{"compound": "ScPtSi", "space_group": "Pnma", "method": "DFT (r2SCAN)", "magnetic moment [Bohr magnetons per atom]": 0.00}
{"compound": "Fe2Ni3", "space_group": "I4/mmm", "method": "DFT (r2SCAN)", "V/N [Å³ per atom]": 11.0}
{"compound": "CuTi2O2(PO4)2", "space_group": "P21/c", "method": "r²SCAN+U", "phonon mean free path at 50% cumulative lattice thermal conductivity at 300 K (BTE, r2SCAN+U) [nm]": 10.0, "relative weight of four-phonon processes in the scattering of heat-conducting phonons at 300 K (r2SCAN+U Boltzmann transport) [%]": 19.3}
{"compound": "CrB-type SrSi", "method": "optB86b-vdW", "V/N [Å³ per atom]": 27.1, "lab value": "volume 27.64 Å³/atom (diffraction)"}
{"compound": "La2TeS2 (01-11) surface", "space_group": "P-3m1", "method": "r²SCAN+rVV10", "γ_surf [J m⁻²]": 0.58}
{"compound": "Cu2HgSiTeS3", "space_group": "Cm", "method": "r²SCAN+rVV10", "density [g/cm³]": 5.74, "energy above the convex hull of competing phases [meV/atom]": 85, "atomisation energy per atom [eV atom⁻¹]": 3.57}
{"compound": "Sc4BSe3", "space_group": "R-3m", "system": "(01-18) surface", "method": "DFT (r2SCAN)", "work function φ [eV]": 3.46}
{"compound": "Pt2Cu3", "space_group": "R-3m", "method": "DFT (r2SCAN)", "ratio of the two largest principal plasma energies (smaller/larger)": 1, "solar absorptivity of a planar surface [%]": 27, "light transmittance τv of a layer of thickness 10 nm under daylight illumination [%]": 28, "−ε′/ε″ (633 nm)": 0.97, "R(633 nm) [%]": 73, "polarization contrast in reflectance at 633 nm [points]": 0}
{"compound": "inverse spinel Zn2SnO4", "space_group": "Imma", "method": "HSE06 with spin-orbit coupling where it matters, averaged at 300 K, over all directions", "avg. mh* at the HSE06 level [m_e]": 2.16}
{"compound": "Ca2PrSi4", "space_group": "Immm", "method": "r²SCAN, Reuss's bound at 300 K", "r2SCAN-calculated K_Reuss at 300 K [GPa]": 65.2}
{"compound": "RbBiO2", "space_group": "C2/c", "method": "r²SCAN's bands fitted to HSE06's (with spin-orbit coupling)", "input bandgap (HSE06+SOC) [eV]": 2.91}
{"compound": "Ag2CdSiTeSe3", "space_group": "Cm", "method": "r²SCAN+rVV10", "V/N [Å³ per atom]": 26.5}